* ordered Hf₀.₅Zr₀.₅STe [Pm, monoclinic], neutral zirconium antisite on the hafnium site (site 2 of 2), 24 atoms per supercell, pure elements as reference: DFT-LDA (remark: doubtful: it includes the strain energy of another functional's geometry) formation energy -0.2 eV
* CsNbF6 [R-3], (11-20) surface, 4.0 Å film: rSCAN theoretical band gap 6.2 eV
* HfTaNbC3 [Imm2], (010) surface, 11.2 Å film: r2SCAN+D3(BJ) work function 3.3 eV
* Sn₄Pt [Ccce, orthorhombic]: DFT (PBE) density of states within about 0.2 eV of the Fermi level 0.343 states/eV per atom
* H₂CoO₂ [P3̄m1, trigonal], sheet, layer number N = 1: rev-vdW-DF2 formation energy -0.8 eV/atom
* Ge5SiN8 [Pm], In substituting for Ge (site 3 of 5), 20% In: DFT-LDA (remark: doubtful) net spin moment of the cell 0.193 μB, largest spin moment on one atom 0.068 μB
* CoTiSi [P6̄2m, hexagonal]: SCAN (remark: doubtful: it includes the strain energy of another functional's geometry) formation energy -0.8 eV/atom
* Al₃P₂As (100) [Pmn2₁, orthorhombic], 3.9 Å thick film: r2SCAN+D3(BJ) (remark: doubtful: it includes the strain energy of another functional's geometry) surface energy 0.9 J/m2
* ordered Sc₀.₅Al₀.₅N (112̄0) [P3m1, trigonal], 6.7 Å thick film: DFT (PBEsol) electron affinity 2.2 eV
* ordered W₀.₅Mo₀.₅O₂, ruthenium at the molybdenum position in a sheet, sublattice concentration 1/6: DFT (PBEsol) lattice constant a 2.804 Å, lattice constant b 4.897 Å, height between the outermost atoms 2.490 Å, mean distance from the doped site to its 6 nearest neighbours 2.175 Å, change in area per atom 0.911 %
* Cu₂NiPt (010) [C2/m, monoclinic], 3.9 Å thick film: DFT (PBEsol) theoretical band gap 0.0 eV
* SrF₂, (111) film, ~10 Å thick, outermost F replaced by Cl: HSE06 hybrid DFT theoretical band gap 6.8 eV
* NiSi [Pmmn, orthorhombic], with +0.75% equibiaxial strain applied parallel to (001): LDA (VWN) density of states within about 0.4 eV of the Fermi level 0.293 states/eV per atom
* Ta₂NiBa₃O₉ [P3̄m1, trigonal], neutral oxygen-site vacancy (next to 2 Ta), calculated in a cell of 30 atoms: r2SCANh theoretical widest gap near the Fermi level 2.578 eV, theoretical gap between filled and empty levels 0.567 eV, net spin moment of the cell 3.993 μB, largest spin moment on one atom 1.705 μB
* Al₂GaCo₂ [P3m1, trigonal]: DFT (PBE) density of states within about 0.2 eV of the Fermi level 0.790 states/eV per atom
* ordered Sc₀.₇₅In₀.₂₅N [Pm3̄m, cubic]: DFT (PBE) hole mass (harmonic mean over directions) 0.554 m_e, highest zone-centre vibration of the computed cell 518.6 cm⁻¹, energy of mixing from ScN and InN in the Fm-3m structure 55.81 meV/atom
* Bi₄CoMn [P2/m, monoclinic]: SevenNet-l3i5 (machine-learned potential) (remark: doubtful: it relaxed to a cell whose proportions differ from the given one's by over 8%) formation energy 0.1 eV/atom
* SrCaSn [Pnma], (010) surface, 7.7 Å film: DFT (PBEsol) surface energy 0.8 J/m2
* TlAs, (110) film, ca. 9 Å thick: DFT (PBE) ionization potential 4.7 eV
* CoRu₂Mo [P4/mmm, tetragonal]: DFT (PBE) lattice constant a 3.785 Å, lattice constant c 3.741 Å
* Janus PtSSe, sheet, layer number N = 1: optB88-vdW (remark: doubtful) ionization potential 6.3 eV
* WMoO6 [Pmn21], sheet, 3 layers: r2SCAN0 theoretical smallest direct gap 4.388 eV
* AgZr₂ (001) [I4/mmm, tetragonal], 11.9 Å thick film: r2SCAN meta-GGA surface energy 2.5 J/m2
* ZnSiN₂ (112̄0) [R3̄m, rhombohedral], 8.5 Å thick film: RPBE theoretical smallest direct gap 1.644 eV
* CuCr₃N [Pm3̄m, cubic]: DFT (PBEsol) theoretical band gap 0.0 eV
* ordered WS₀.₂₅Se₁.₇₅ [P3m1, trigonal], neutral selenium self-interstitial, calculated in a cell of 36 atoms: PBE0@PBE theoretical widest gap near the Fermi level 1.439 eV, theoretical gap between filled and empty levels 1.439 eV
* ordered Ge₀.₂₅Si₀.₇₅O₂ [Cmmm, orthorhombic]: HSE06@PBE theoretical band gap 5.9 eV
* HfPbS₃ (010) [Pnma, orthorhombic], 3.8 Å thick film: DFT (PBE) ionization potential 6.4 eV
* orthorhombic GaLiS₂ (010), 3.9 Å thick film: PET-OMAD-S (machine-learned potential) surface energy 0.5 J/m2
* Fe₃Mn₃HfGe₆ [P2, monoclinic]: PET-OMat-S (machine-learned potential) volume 14 Å³/atom
* orthorhombic As, sheet, 2-layer stack: optB88-vdW theoretical band gap 0.6 eV [expt.: bulk As (Cmce): band gap = 0.29 eV (quoted from a scanning tunnelling study)]
* ordered Mg₀.₅Zn₀.₂₅Cd₀.₂₅Cl₂ [P1̄, triclinic]: DFT-LDA formation energy -1.6 eV/atom